CuSnO2 (P63/mmc); MVS; magnetization M 0.30 Bohr magnetons per atom
InCu2 (Cmcm, #63), +1.5% (001) biaxial strain, out-of-plane dimension fixed; MS-B86bl; N(E) within ~0.2 eV of EF 0.280 states/eV per atom
SrLi4Sb2 (R-3m, #166), +4.5% shear deformation between [1-100] and [0001]; DFT-LDA; energy relative to the unstrained structure 2.883 meV atom⁻¹; shearing stress (τ) 0.936 GPa
half-Heusler SnAuSc; DFT-LDA; computed bandgap energy 0.16 eV
La2NbAsO8 (I-4m2), -1% biaxial strain in the (100) plane; DFT (PBEsol); lowest zone-centre optic mode frequency (negative when imaginary) 65.11 1/cm; relative permittivity εr (electronic contribution, averaged over directions) 3.874; direction-averaged n(0) 1.968
In6ZrAl (P4/mmm, #123); optB88-vdW; N(E) within ~0.2 eV of EF 0.389 states/eV per atom
perovskite bismuth indate (Pna2_1, #33), ε_biax = -1.2% in the (001) plane; r2SCAN meta-GGA; cell parameter a 5.893 angstrom; b 5.557 angstrom; lattice parameter c 8.592 angstrom; D_calc 8.776 g cm⁻³; avg. NN distance rNN 2.145 angstrom; shortest In–neighbor distance in the first coordination shell 2.128 angstrom; vs experimental value: BiInO3 (Pna21): a = 5.955, b = 5.602, c = 8.386 Å (diffraction, on the paper's own axes)
LiSr2AuO4 (P4/mmm); HSE06 hybrid DFT; second-order elastic constant C13 30.13 GPa; second-order elastic constant C33 168.0 GPa; second-order elastic constant C44 36.60 GPa; Voigt-Reuss-Hill Poisson ratio ν_VRH 0.288; polycrystalline longitudinal sound velocity 4.896 km/s; shear sound speed (polycrystalline) 2.672 km/s
Al5Ga3As4P4 (R3m, #160); DFT (PBEsol); conduction-band effective mass 0.35 mₑ
AuScCa2O6 (Fm-3m, #225); r2SCAN+D3(BJ) (remark: without LO-TO splitting); highest Γ-point phonon frequency 857 1/cm
nickel orthovanadate (P-1, #2); r2SCAN meta-GGA; hole effective mass mh* harmonically averaged over directions 5.053 mₑ; maximum atom-resolved spin moment 1.647 Bohr magnetons; vs experimental value: Ni3V2O8 (Cmce): ordered moment = 2.28 μB (single crystal, for Ni, 0.1 K, single-crystal neutron diffraction)
Zn4Se3Te (R3m, #160); DFT (PBEsol); lowest zone-centre optic mode frequency (negative when imaginary) 37.02 1/cm
SnGaZn2Ba (I4mm, #107); vdW-DF-cx; E_form -0.43 eV atom⁻¹
PbSn3Co2 (Fmm2, #42); DFT-LDA; N(E) within ~0.4 eV of EF 0.611 states/eV per atom
MoW3S4O4 (Pm, #6); HSE06+D3(BJ); computed bandgap energy 1.25 eV
Sn2HgMgP4 (I-4, #82), +1.6% uniaxial strain parallel to [001]; HSE06 hybrid DFT (remark: without LO-TO splitting); highest Γ-point phonon frequency 366 1/cm